In experiments on LiH (Fm-3m), the shear modulus is 36 GPa (isotropic average of measured elastic constants), the Young's modulus is 78.1 GPa (polycrystal, 298 K, 6Li isotope, ultrasound), the Poisson's ratio is 0.089 (powder, ultrasonic pulse-echo), the C11 is 67.2 GPa (B1, single crystal, 298 K) and the C12 is 14.8 GPa (NaCl type, single crystal, 298 K, 7Li isotope, ultrasonic). revPBE+D3 predicts that NaCl-type lithium hydride has a shear modulus of a randomly oriented polycrystal of 58.3 GPa, a Young's modulus of a randomly oriented polycrystal of 120 GPa, a Poisson's ratio (polycrystalline average) of 0.0311, a c11 of 124 GPa, a c12 of 2.2 GPa and a c13 of 2.2 GPa. In experiments on BaAg2SnS4 (I222), the band gap is 1.88 eV (orthorhombic, single crystal). BEEF-vdW gives BaAg2SnS4 (I222) a theoretical band-gap energy of 0.6 eV.